Simulation summary

HfVW₂ intermetallic [Cmmm]
functional: HSEsol
V/N: 15.9 Å^3/atom

Mg₂GeO₄ [Imma]
functional: MACE-MPA-0 (machine-learned potential)
V/N: 10.7 Å^3/atom
lab value: Mg2GeO4 (Fd-3m): volume 10.01 Å³/atom (diffraction)

niobium germanide (NbGe₂) [Fddd]
functional: SOGGA
V/N: 15.8 Å^3/atom

PdCuIn₄ intermetallic [P4/mmm]
functional: N12
V/N: 21.2 Å^3/atom